| compound | space group | system | measured | method | remark | result |
|---|---|---|---|---|---|---|
| V6CoNi | Pm-3 | +1% uniaxial strain along [001] | - | PET-OMat-S (machine-learned potential) | - | cell volume per atom 13 Å^3/atom |
| NbSiC2 | P3m1, no. 156 | - | - | r²SCAN | - | N(E) within ~0.2 eV of E_F 0.574 states/eV per atom; average Fermi velocity 2.994 10⁵ m/s |
| CdZn2Te3 | I-4m2, no. 119 | +4.5% shear deformation between [001] and [110] | - | r2SCAN+D3(BJ)-ATM | - | lowest optical phonon frequency at Γ (imaginary shown as negative) 40.24 1/cm |
| CdV2O6 | C2/m | on the lattice of ZnV2O6 | - | PBE+D2 | - | calculated direct band gap 2.439 eV |
| NaMnAs | P4/nmm | +1.2% biaxial strain in the (110) plane | - | TASK | - | effective mass of electrons 1.65 mₑ |
| NbWCo6 | P-6m2 | no spin | - | GGA-PBE | - | E − E(FM start) 1.03 meV per Co atom |
| Nd2NiO4 | I4/mmm, no. 139 | +2% (110) biaxial strain, out-of-plane dimension fixed | - | PET-OMat-S (machine-learned potential) | - | strain energy per atom 10.68 meV per atom; mean in-plane stress σ_∥ (positive = tensile) 5.829 GPa |
| CoAgCu | P3m1 | +1.5% shear strain between [11-20] and [0001] | - | AM05 | - | net spin moment 0.0 Bohr magnetons per atom |
| InB2Sb2As | Imm2, no. 44 | - | - | GGA-PBEsol | doubtful: the gap is so narrow that the bands may be crossed or inverted | calculated direct band gap 0.767 eV |
| TaNbMo2 | P2/m | +2.4% uniaxial strain along [100] | - | GGA-PBEsol | - | N(E) within ~0.2 eV of E_F 0.647 states/eV per atom; average Fermi velocity 6.182 10⁵ m/s; strain energy per atom 3.793 meV per atom; uniaxial stress (+ tensile, − compressive) 3.443 GPa |
| Ca2AgSn | Amm2, no. 38 | biaxially strained by -1.2% in the (100) plane | - | GGA-PBEsol | - | lattice constant a 4.821 angstrom; b 3.861 angstrom; cell parameter along the c axis 11.48 angstrom; calculated density 4.766 g cm⁻³; mean nearest-neighbour distance 3.048 angstrom; shortest center-to-vertex distance in the Sn coordination polyhedron 2.922 angstrom |
| B4 magnesium monoxide | - | uniaxial strain ε = +0.8% along [11-20] | unstrained MgO (Fm-3m): electronic permittivity 3.01 (single crystal, two-oscillator Lorentz fit, IR reflectance dispersion analysis) | GGA-PBEsol | - | lowest optical phonon frequency at Γ (imaginary shown as negative) 195.9 1/cm; mean electronic dielectric constant ε_∞ 3.013 |
| SnGeSe2 | Pmn21, no. 31 | biaxially strained by +1.6% in the (010) plane | - | WC | - | effective mass of electrons 0.30 mₑ |
| AgCuCl2 | P3m1, no. 156 | at 6 GPa | - | PBEsol+D3(BJ) | doubtful: it relaxed to a cell whose proportions differ from the given one's by over 8% | cell volume per atom 18 Å^3/atom |
| zinc metagermanate ilmenite | - | - | - | PBEsol+U | doubtful: it includes the strain energy of another functional's geometry | ΔE (vs. R3c phase) -63.60 meV per atom |
| MnP-type NiSi | Pnma | +1.2% uniaxial strain along [001] | - | GGA-PBEsol | - | N(E) within ~0.2 eV of E_F 0.302 states/eV per atom |
| Li2PdO2 | Immm, no. 71 | - | density 4.85 g/cm³ (Li2CuO2 type, single crystal, X-ray density, single-crystal X-ray diffraction), a = 2.975, b = 3.74, c = 9.354 Å (diffraction, on the paper's own axes) | r²SCAN | - | calculated density 4.909 g cm⁻³; mean nearest-neighbour distance 1.950 angstrom; lattice constant a 2.991 angstrom; b 3.742 angstrom; cell parameter along the c axis 9.205 angstrom; mean Pd-site bond distance (CN = 4) 2.041 angstrom |
| CsCaMnO3 | Cmce, no. 64 | - | - | PBE+U | - | lattice constant a 6.025 angstrom; b 11.36 angstrom; cell parameter along the c axis 12.16 angstrom |
| NaAlI4 | - | sheet | - | RPBE | - | ionization potential (IP) 6.0 eV |
| HgCdTe2 | Ima2, no. 46 | - | - | Stillinger-Weber (force field) | - | cell volume per atom 34 Å^3/atom |
| Li4CuFeO4 | P2/m, no. 10 | - | - | MACE-MPA-0 (machine-learned potential) | - | G_H 42.44 GPa; E_Hill 107.4 GPa; ν (Hill average) 0.265; longitudinal sound velocity v_l (polycrystalline) 6.161 km/s; speed of sound (shear waves, polycrystal) 3.485 km/s; θ_D from the mean sound velocity 535.0 K |
| anatase titanium(IV) oxide | I41/amd, no. 141 | - | volume 11.35 Å³/atom (298 K, diffraction) | CHGNet 0.3.0 (machine-learned potential) | - | cell volume per atom 12 Å^3/atom |
| B-diniobium pentoxide | - | - | Nb2O5 (orthorhombic, Pbam): band gap 3.5 eV | HSE06+D3(BJ) | - | calculated direct band gap 4.199 eV |
| dreyerite (bismuth vanadium tetraoxide) | - | uniaxial strain ε = +2.4% along [110] | unstrained BiVO4 (C2/c): static permittivity 68 (ceramic, microwave frequency) | GGA-PBE | doubtful | static k value 53 |
| niobium digermanide | Cmcm, no. 63 | - | NbGe2 (hexagonal, P6222): formation enthalpy -87.1 kJ/mol (298 K, derived from disproportionation temperature and thermodynamic data) | GGA-PBE | - | ΔE_f -0.2 eV per atom |
| AlCu | P-6m2, no. 187 | fixed CoCu cell | - | GGA-PBE | - | N(E) within ~0.2 eV of E_F 0.230 states/eV per atom; average Fermi velocity 9.364 10⁵ m/s |
| MgZn6O7 | Cm, no. 8 | - | - | RPBE | - | effective mass of electrons 0.19 mₑ |
| HfAlC2 | R-3m, no. 166 | - | - | SevenNet-0 (machine-learned potential) | - | ΔE_f -0.3 eV per atom |
| InS | P63mc | - | InS (Pnnm): volume 23.29 Å³/atom (diffraction) | r²SCAN | - | cell volume per atom 28 Å^3/atom |
| LiCuZrS3 | Cmcm, no. 63 | biaxially strained by +1.5% in the (001) plane | - | PET-MAD-S 1.6+D3(BJ) (machine-learned potential) | - | cell volume per atom 18 Å^3/atom |
| Cs2Zn3N2S | P6/mmm, no. 191 | - | - | GGA-PBE | doubtful: the gap is so narrow that the bands may be inverted | effective mass of electrons 0.24 mₑ |
| Ti2NbCo2Al3 | Pmm2 | - | - | PET-OMat-S (machine-learned potential) | - | bulk modulus B_0 134 GPa |